First-principles data

## GaAl2P3 in P3m1, (11-20) surface, 5.8 Å film
HSE06@PBE results
theoretical smallest direct gap: 1.284 eV

## ordered InP$_{0.25}$As$_{0.75}$ in Amm2, Pb at the In position (Pb$_\text{In}$) (next to 2 As and 2 P), doped with 6.25% lead
DFT-PBEsol results
cell parameter a: 4.291 angstrom
length of lattice vector b: 8.584 angstrom
cell parameter along the c axis: 12.12 angstrom
average distance from the dopant site to its 4 nearest neighbors: 2.751 angstrom
per-atom volume change ΔV/V$_{0}$: 1.406 %

## TiNbC2 in R-3m, (10-10) surface, 5.4 Å film
DFT-PBE results
work function: 4.01 eV

## fcc Ir in Fm-3m, neutral C interstitial, 27-atom cell, from the pure elements
LAK results
remark: doubtful: it includes the strain energy of another functional's geometry
energy of formation: 3.58 eV

## ordered Ga$_{0.25}$Al$_{0.75}$As in Amm2
DFT-r2SCAN results
cell parameter a: 4.016 angstrom
length of lattice vector b: 8.028 angstrom
cell parameter along the c axis: 11.34 angstrom

## Cs$_{2}$SiF$_{6}$ (cesium hexafluorosilicate) in Fm$\bar{3}$m
HSE06@PBE results
theoretical energy gap: 9.38 eV

## Cd2SSe in P3m1, (11-20) surface, 6.3 Å film
DFT-PBEsol results
electron affinity χ: 4.08 eV

## GeSiO4 in P-421m, (100) surface, 4.4 Å film
MACE-MPA-0+D3(BJ) (machine-learned potential) results
γ$_{surf}$: 0.76 J/m^2

## rocksalt magnesium oxide(001) slab, thickness t = 12.5 Å
HSE06@PBE results
theoretical smallest direct gap: 5.256 eV
observed: bulk MgO (rock-salt, Fm-3m): band gap = 7.8 eV (approximate)

## Sn$_{2}$GeSe$_{6}$ in R$\bar{3}$
PBE+D3(BJ) results
cell volume per atom: 24.3 Å3/atom

## ordered Hf$_{0.5}$Zr$_{0.5}$GeO$_{4}$ in I$\bar{4}$
DFT-PBE results
cell parameter a: 4.906 angstrom
cell parameter along the c axis: 10.67 angstrom

## K$_{3}$AuGe$_{4}$ in Pmmn
DFT-PBEsol results
ΔE$_{f}$: -0.26 eV per atom

## ZrSnSe$_{4}$ in P2/m
PBE+D3(BJ) results
ΔE$_{f}$: -0.80 eV per atom

## TaMoN in P4/nmm
DFT-PBEsol results
cell parameter a: 3.068 angstrom
cell parameter along the c axis: 7.752 angstrom
crystallographic density D$_{x}$: 13.24 g cm⁻³
avg. NN distance r$_{NN}$: 2.169 angstrom
minimum interatomic distance: 2.157 angstrom
observed: a = 3.081, c = 7.8 Å (diffraction)

## CrSi in P213, neutral Si-on-Cr antisite, 32-atom cell, Si-rich
SevenNet-0 (machine-learned potential) results
energy of formation: -0.17 eV

## altaite (lead telluride), (001) surface, thickness t = 6.4 Å
vdW-DF-cx results
IP: 4.54 eV
observed: PbTe (Fm-3m): ionisation energy = 5 eV (photoemission threshold)

## CoSbS (cobalt antimony sulfide) in P2$_{1}$3, Cl at the S position (Cl$_\text{S}$), 1 out of 16
optB88-vdW results
remark: doubtful: it includes the strain energy of another functional's geometry
ΔE$_{sub}$: 0.78 eV

## theta-Al2O3 in C2/m, (100) surface, 22.9 Å film
DFT-PBEsol results
electron affinity χ: 2.50 eV
observed: Al2O3 (phase not stated): electron affinity = 1 eV

## FeNiSi2 in Pmn21
MACE-MPA-0 (machine-learned potential) results
cell volume per atom: 11.8 Å3/atom

## SnGe3 in P3m1
DFT-PBE results
average DOS within approximately ±0.2 eV of the Fermi level: 0.080 states/eV per atom

## Ge$_{2}$SiC(11$\bar{2}$0) slab in P3m1, thickness t = 8.7 Å
DFT-PBE results
electron affinity χ: 4.48 eV

## Al2B3N5 in R3m, neutral Al vacancy (site 2 of 2), 40-atom cell
DFT-PBEsol results
theoretical widest DOS gap near the Fermi level E$_{F}$: 2.352 eV
theoretical E$_{LUMO}$ − E$_{HOMO}$: 0.000 eV

## L11 PtPd(11$\bar{2}$0) slab, thickness t = 7.0 Å
DFT-r2SCAN results
average DOS within approximately ±0.2 eV of the Fermi level: 1.717 states/eV per atom

## ZrTiSi2 in Pmn21, neutral Si vacancy (next to 2 Si, 3 Ti and 4 Zr), 32-atom cell, from the pure elements
DFT-r2SCAN results
remark: doubtful: it includes the strain energy of another functional's geometry
energy of formation: 2.92 eV

## chalcopyrite copper aluminum diselenide(110) slab, thickness t = 4.0 Å
DFT-PBE results
avg. NN distance r$_{NN}$: 2.356 angstrom
extent of the slab's atomic coordinates along the surface normal: 2.918 angstrom
minimum interatomic distance: 2.338 angstrom

## Co (cobalt), thin film exposing the (111) face, roughly 8 Å in thickness, outermost Co sites occupied by Ru
PBE+rVV10L results
average DOS within approximately ±0.2 eV of the Fermi level: 1.656 states/eV per atom
DOS spin polarization near E$_{F}$: -12.91 %
largest on-site spin moment: 1.390 μB

## MoCuAl4 in I4/mmm
DFT (LDA) results
cell volume per atom: 16.9 Å3/atom

## α-germanium nitride, neutral N vacancy (V$_\text{N}$) (site 2 of 4), simulation box of 28 atoms
DFT-PBE results
remark: doubtful: the moment doesn't fit the electron count, so bands are partly filled on this k-mesh
theoretical widest DOS gap near the Fermi level E$_{F}$: 1.338 eV
theoretical E$_{LUMO}$ − E$_{HOMO}$: 0.000 eV

## SnO$_{2}$ (tin dioxide) in P3$_{1}$21, (0001) surface, thickness t = 10.4 Å
SevenNet-l3i5 (machine-learned potential) results
γ$_{surf}$: 0.50 J/m^2

## YScN2 in P4/mmm
DFT-PBE results
stiffness matrix element C44: 138.6 GPa

## cubic tungsten trioxide, F at the O position (F$_\text{O}$), 1 out of 24
DFT-PBEsol results
cell parameter a: 3.813 angstrom
average distance from the dopant site to its 2 nearest neighbors: 1.999 angstrom
per-atom volume change ΔV/V$_{0}$: 0.337 %

## TiSi in Cmmm, (010) surface, 6.3 Å film
PET-OMat-S (machine-learned potential) results
γ$_{surf}$: 1.02 J/m^2